{"compound": "orthorhombic WTe2", "method": "DFT-r2SCAN", "remark": "the same as without the splitting, since it is a metal in r²SCAN", "highest zone-center phonon frequency with LO-TO splitting [cm-1]": 240}
{"compound": "ZrS3", "space_group": "P2_1/m", "method": "B3LYP", "remark": "it relaxed far from the starting structure", "mean atomic volume [Å³ per atom]": 33}
{"compound": "bcc Ta", "expt.": "C44 = 82.47 GPa (bcc, single crystal, 298 K, adiabatic)", "method": "revPBE", "elastic tensor component C33 [GPa]": 257, "elastic tensor component C44 [GPa]": 75.3, "elastic tensor component C66 [GPa]": 75.3}
{"compound": "CoBr2", "space_group": "P-3m1", "method": "PBEsol+U", "remark": "on the crystal relaxed again in that", "high-frequency dielectric constant": 4.43}
{"compound": "LiMgVO4", "space_group": "Cmcm", "expt.": "band gap = 3.43 eV (powder, UV-Vis diffuse reflectance)", "method": "r²SCAN+D3", "calculated minimum direct band gap [eV]": 3.94}
{"compound": "Ba3Er2P4S16", "space_group": "Pbcn", "expt.": "volume = 24.56 Å³/atom (293 K, diffraction)", "method": "BEEF-vdW", "mean atomic volume [Å³ per atom]": 26}
{"compound": "Ba3GeS5", "space_group": "Pnma", "expt.": "band gap = 3.0 eV (orthorhombic, single crystal)", "method": "MS2", "calculated minimum direct band gap [eV]": 2.72}
{"compound": "claudetite (As2O3)", "space_group": "P21/c", "expt.": "band gap = 4.0 eV (monoclinic)", "method": "HSE06+D3", "calculated bandgap [eV]": 5.0}
{"compound": "Li2MoO3(TeO3)", "space_group": "P21/c", "method": "B3LYP", "a-axis lattice constant [Å]": 5.424, "unit cell dimension b [Å]": 13.426, "c [Å]": 8.494, "β [deg]": 124.36}
{"compound": "UO2", "space_group": "Fm-3m", "expt.": "bulk modulus = 207 GPa (uraninite, isothermal, static compression)", "method": "r²SCAN+D3", "K_0 [GPa]": 203}
{"compound": "wadeite-type K2Si4O9", "expt.": "volume = 12.00 Å³/atom (diffraction)", "method": "DFT-PBEsol", "mean atomic volume [Å³ per atom]": 12}
{"compound": "AlAs", "expt.": "shear modulus = 42.4 GPa, Poisson's ratio = 0.26 (zincblende), C44 = 57 GPa (zincblende, 298 K)", "method": "DFT-r2SCAN", "orientation-averaged shear modulus G [GPa]": 45.3, "orientation-averaged Poisson's ratio": 0.251, "elastic tensor component C44 [GPa]": 58.6, "elastic tensor component C66 [GPa]": 58.6}
{"compound": "CeB6", "space_group": "Pm-3m", "expt.": "a = 4.14 Å (CaB6 type (D21))", "method": "RPBE", "a-axis lattice constant [Å]": 4.147}
{"compound": "Pt2Al3", "space_group": "P-3m1", "method": "vdW-DF2", "mean atomic volume [Å³ per atom]": 17}
{"compound": "delafossite CuInO2", "expt.": "a = 3.29, c = 17.39 Å (3-layer polytype, powder)", "method": "revPBE", "a-axis lattice constant [Å]": 3.385, "c [Å]": 17.591}
{"compound": "rutile ZnF2", "expt.": "band gap = 7.0 eV", "method": "r²SCANh", "calculated bandgap [eV]": 5.5}
{"compound": "V2GeC MAX phase", "method": "revPBE", "remark": "without LO-TO splitting", "highest optical phonon frequency at Γ [cm-1]": 664}
{"compound": "Nb5Si3", "space_group": "I4/mcm", "expt.": "a = 10.01, c = 5.07 Å (β, tetragonal)", "method": "r²SCAN-L", "a-axis lattice constant [Å]": 6.585, "c [Å]": 11.890}
{"compound": "B1 CsF", "expt.": "shear modulus = 9.61 GPa (NaCl structure, polycrystal, 298 K, Voigt-Reuss-Hill average of single-crystal constants, from single-crystal elastic constants), Young's modulus = 25.41 GPa (NaCl structure, polycrystal, 298 K, Voigt-Reuss-Hill average of single-crystal constants, from single-crystal elastic constants), Poisson's ratio = 0.323 (NaCl structure, polycrystal, 298 K, Voigt-Reuss-Hill average of single-crystal constants, from single-crystal elastic constants), C11 = 44.06 GPa (NaCl structure, single crystal, 298 K, adiabatic, ultrasonic), C12 = 13.8 GPa (NaCl structure, single crystal, 298 K, adiabatic, ultrasonic)", "method": "r²SCAN+rVV10", "orientation-averaged shear modulus G [GPa]": 11.2, "isotropic Young's modulus [GPa]": 29.8, "orientation-averaged Poisson's ratio": 0.329, "elastic tensor component C11 [GPa]": 59.5, "elastic tensor component C12 [GPa]": 13.7, "elastic tensor component C13 [GPa]": 13.7}
{"compound": "scheelite-type NaIO4", "expt.": "volume = 14.18 Å³/atom (diffraction)", "method": "DFT-HSE06", "mean atomic volume [Å³ per atom]": 14}
{"compound": "Th3Si2", "space_group": "P4/mbm", "expt.": "volume = 25.50 Å³/atom (diffraction)", "method": "PET-MAD (a learned potential that was trained on r²SCAN), at its own relaxed structure and not DFT's", "mean atomic volume [Å³ per atom]": 25}
{"compound": "Ba4Cu3Ge20", "space_group": "Pm-3n", "method": "AM05", "E_f [eV/atom]": -0.3}
{"compound": "CeN", "space_group": "Fm-3m", "expt.": "volume = 15.73 Å³/atom (diffraction)", "method": "rVV10", "mean atomic volume [Å³ per atom]": 17}
{"compound": "CsSbSe2", "space_group": "P2_1/c", "method": "revPBE+D3", "a-axis lattice constant [Å]": 7.605, "unit cell dimension b [Å]": 10.132, "c [Å]": 7.491, "β [deg]": 102.80}
{"compound": "Cs2CdSn3Se8", "space_group": "P2_12_12_1", "expt.": "volume = 33.44 Å³/atom (293 K, diffraction)", "method": "rVV10", "mean atomic volume [Å³ per atom]": 34}
{"compound": "Ag8SnSe6", "space_group": "Pmn2_1", "expt.": "formation enthalpy = -320.4 kJ/mol (298 K, EMF)", "method": "r²SCAN0", "remark": "it relaxed far from the starting structure", "E_f [eV/atom]": -0.3}
{"compound": "cementite (Fe3C)", "space_group": "Pnma", "expt.": "saturation moment per atom = 1.2 μB (cementite, 291 K, average per Fe atom at 18 C)", "method": "HSE06+D3", "net spin moment [μB/atom]": 2.0}
{"compound": "CaTa4O11", "space_group": "P6322", "system": "on the r2SCAN structure", "expt.": "band gap = 4.4 eV (powder)", "method": "r²SCAN0", "calculated minimum direct band gap [eV]": 6.29}
{"compound": "TmFeO3", "space_group": "Pnma", "expt.": "a = 5.576, b = 7.584, c = 5.251 Å (diffraction, on the paper's own axes)", "method": "DFT-PBE", "a-axis lattice constant [Å]": 5.611, "unit cell dimension b [Å]": 7.604, "c [Å]": 5.217}
{"compound": "Tm2CdS4", "space_group": "Fd-3m", "system": "on the r2SCAN structure", "expt.": "band gap = 2.4 eV (spinel)", "method": "DFT-HSE06", "remark": "4f levels left out", "calculated minimum direct band gap [eV]": 2.14}
{"compound": "Cr2(SO4)3", "space_group": "R-3", "expt.": "a = 8.124, c = 21.944 Å (diffraction)", "method": "rVV10", "a-axis lattice constant [Å]": 8.161, "c [Å]": 22.225}
{"compound": "Mn3B4", "space_group": "Immm", "expt.": "a = 2.96, b = 3.032, c = 12.86 Å (diffraction, on the paper's own axes)", "method": "DFT-r2SCAN", "a-axis lattice constant [Å]": 2.944, "unit cell dimension b [Å]": 3.009, "c [Å]": 12.886}